compound, symmetry, case, method, bulk modulus B [GPa], expt.
tetragonal HfTiNbN3, I4mm, -, MACE-MPA-0 (machine-learned potential), 269, -
cubic CdAu5, F-43m, -, DFT-PBEsol, 137, -
zinc blende aluminium nitride, -, -, PET-OMAD-S (machine-learned potential), 194, "AlN (P63mc): bulk modulus 201 GPa (ceramic, hot pressed, 1% porosity)"
α-elemental tin, -, +4.5% biaxial strain in the (001) plane, DFT-PBEsol, 35, "unstrained Sn (diamond cubic (alpha), Fd-3m): bulk modulus 43 GPa"
cubic LiAu2Al, Fm-3m, -, DFT (LDA), 124, -
monoclinic NbAsP, Cm, -, DFT-PBEsol, 152, -
Sc6InSnC2, Fm-3m, -, vdW-DF2, 90, -
cubic Sn3PbTe4, Pm-3m, -, DFT-PBE, 41, -
magnesium monoxide (MgO), -, -, DFT-PBEsol, 158, "bulk modulus 160 GPa (periclase, isothermal)"
tetragonal TaHfC2, P4/mmm, on the lattice of TaNbC2, DFT-PBEsol, 364, -
trigonal ZrNbCN, P3m1, -, SevenNet-l3i5 (machine-learned potential), 280, -
PbF2, Fm-3m, -, DFT-PBE, 67, bulk modulus 61 GPa (fluorite)
L12 ScGa3, Pm-3m, -, DFT-PBEsol, 83, -
rhombohedral Al2PAs, R-3m, -, PET-OMat-S (machine-learned potential), 96, -
rhombohedral K2O6BrCl, R3m, -, DFT-PBEsol, 18, -
cubic barium dichloride, -, -, DFT (LDA), 39, BaCl2 (Pnma): bulk modulus 47.2 GPa
HfWAlC, P-6m2, -, DFT-PBEsol, 185, -
WGeTi, I4mm, -, DFT (r2SCAN), 194, -
tetragonal silver indium disulfide, -, -, DFT-PBEsol, 63, bulk modulus 54.1 GPa (chalcopyrite)
monoclinic iron arsenide sulfide (FeAsS), P21/c, -, PET-OMAD-S (machine-learned potential), 149, "bulk modulus 123 GPa (powder, synchrotron X-ray diffraction in a diamond anvil cell to 28.2 GPa)"
tetragonal AuTa, P4/mmm, -, PET-OMAD-S (machine-learned potential), 203, -
pyrite-type gold diantimonide, -, at 2 GPa, PET-OMAD-S (machine-learned potential), 93, -
pyrite iron disulphide, Pa-3, -, PET-OMAD-S (machine-learned potential), 168, bulk modulus 147.4 GPa (pyrite)
rhombohedral HgZnSe2, R3m, -, Stillinger-Weber (force field), 59, -
zinc-blende InSb, F-43m, at 8 GPa, DFT-PBEsol, 79, "InSb (zincblende, F-43m) at ambient pressure: bulk modulus 46 GPa"
rock salt tantalum(IV) carbide, -, at 2.5 GPa, PET-OMAD-S (machine-learned potential), 318, TaC (Fm-3m) at ambient pressure: bulk modulus 330 GPa
tetragonal YPd2Si2, I4/mmm, -, DFT-PBEsol, 145, -
chalcopyrite copper gallium ditelluride, -, -, DFT-PBEsol, 56, bulk modulus 51.5 GPa (from speeds of sound)
Ta3TiC4, P4/mmm, -, DFT-PBEsol, 326, -
AlB2-type niobium diboride, P6/mmm, -, DFT-PBEsol, 303, -
rhombohedral MgZnTe2, R3m, -, DFT-PBEsol, 42, -
YScGaN3, P3m1, -2.25% biaxial strain in the (0001) plane, DFT-PBEsol, 226, -